Simulation summary

compound  symmetry  system  lab value  theory  volume [Å3/atom]
Zr2NiGeSi  C2/m  +1.2% biaxial strain in the (001) plane  -  PBEsol  16
SiAs  Pnnm  at 8 GPa  -  r2SCAN  18
GaCoF6  R-3  -  -  PET-OMat-S (machine-learned potential)  12
Ni3Cu2Zn3  Immm  -1.5% biaxial strain in the (001) plane  -  PBEsol  11
Hg2CdTe3  P-3m1  -  -  LDA  27
LiFeSn2O6  R3  spins parallel  -  r2SCAN  11
LaSr3Pd  I4mm  -  -  HSE03  45
SrAg2SnS3Se  P1  +0.75% uniaxial strain along [010]  -  PBEsol  24
NbPd6Cu  Amm2  +2% biaxial strain in the (010) plane  -  HSE06  15
TiZr3S4Se4  P3m1  +0.5% uniaxial strain along [1-100]  -  rev-vdW-DF2  23
SiBr4  C2/c  -  SiBr4 (P21/c): volume 33.91 Å³/atom (147 K, diffraction)  r²SCAN+D3(BJ)  33
MgHf2Ni4Al  P-3m1  +1% biaxial strain in the (10-10) plane  -  PBEsol  15
MoMnBr5  C2/c  -  -  r2SCAN  32
Ba2YAgO4  P4/mmm  -  -  LDA  19
L12-ordered Cu3Ag  -  -  -  OFR2  13
Ir5CuAl4  P4/mmm  -1% biaxial strain in the (001) plane  -  MACE-MPA-0 (machine-learned potential)  13